First-principles data

Task: estimate the HSE06 result for tetragonal MoAu$_{6}$Al (P4/mmm) (remark: not the ground state).
Answer: formation energy per atom 0.10 eV per atom

Task: estimate the r2SCAN-L result for trigonal Sn$_{3}$Sb$_{2}$Se$_{6}$ (P$\bar{3}$1m).
Answer: formation energy per atom -0.27 eV per atom

Task: estimate the HSE06 result for rhombohedral InAlSb$_{2}$ (R3m).
Answer: cell parameter a 4.493 Å, c lattice constant 44.10 Å, theoretical density 4.979 g/cc, ⟨d$_{NN}$⟩ 2.722 Å, smallest first-neighbour distance of antimony 2.665 Å and longest Sb bond length in the first coordination shell 2.833 Å

Task: estimate the r2SCAN result for rhombohedral CsTlO$_{2}$ (R$\bar{3}$m).
Answer: electron band mass 0.32 m0

Task: estimate the PBEsol result for Ba2AuP (Fm-3m) (+0.75% biaxial strain in the (111) plane) (remark: without LO-TO splitting).
Answer: top zone-centre optical mode 150 cm-1

Task: estimate the r2SCAN+rVV10 result for SnSeTe (P63mc).
Answer: average volume per atom 29.4 Å3/atom

Experimentally, unstrained InGaZnO4 (R-3m) has a band gap of 3.27 eV (powder, optical gap).
Task: estimate the r2SCAN result for rhombohedral indium gallium zinc oxide (R3m) (+1% equibiaxial strain in (0001)).
Answer: calculated band gap 1.71 eV

Task: estimate the PET-OMat-S (machine-learned potential) result for tetragonal Ga$_{4}$PAs$_{2}$Sb (P$\bar{4}$m2) (remark: without LO-TO splitting).
Answer: top zone-centre optical mode 322 cm-1

Q: What does PBE0-1/3 give for tetragonal Ba$_{2}$Zn$_{2}$AsSbF$_{2}$ (P4mm) (uniaxial [100] strain of -1.5%, laterally clamped)?
A: The calculated band gap is 1.67 eV.

Q: What does PET-OMat-S+D3(BJ) (machine-learned potential) give for tetragonal In$_{2}$GaAlSb$_{4}$ (I$\bar{4}$)?
A: The Θ$_{D}$ (elastic) is 215.5 K.

Task: estimate the PET-OMAD-S+D3(BJ) (machine-learned potential) result for beta-InSe (P63/mmc) (-1% uniaxial strain along [11-20]).
Answer: strain-induced change in total energy 0.504 meV/atom and uniaxial stress (tension positive) -0.568 GPa

Task: estimate the LDA result for hexagonal BaCuSn (P$\bar{6}$m2).
Answer: average volume per atom 28.0 Å3/atom